Computed values

DFT-HSE06 predicts that KYTi₂O₆ (space group Amm2, no. 38) has a calculated band gap of 3.8 eV.

DFT-r2SCAN gives Pb2TiNbO6 (space group P4/mmm) a calculated band gap of 0.0 eV.

RPBE predicts that a 2D sheet of InTeI (uniaxial ε = +1.5% along the shortest lattice translation) has a calculated band gap of 1.9 eV.

DFT-HSE06 predicts that Mg₂SSe (space group P3m1, no. 156) has a calculated band gap of 3.9 eV.

SCAN predicts that TiMoCN (space group P3m1, no. 156) (-1% uniaxial strain parallel to [0001]) has a calculated band gap of 0.0 eV.

PBEsol0 predicts that Ba2TiSnO6 (space group P4/mmm) (+3% biaxial strain in the (001) plane, other dimensions held) has a calculated band gap of 3.6 eV.

HSE06@PBE gives spinel Lu₂CdS₄ (+1.6% biaxial strain in (001), no Poisson relaxation) a calculated band gap of 2.2 eV. In the lab, unstrained Lu2CdS4 (Fd-3m) shows a band gap of 2.5 eV (powder, 300 K, optical).

HSE06@PBE gives Al3AsSb2 (space group P3m1) a calculated band gap of 1.1 eV.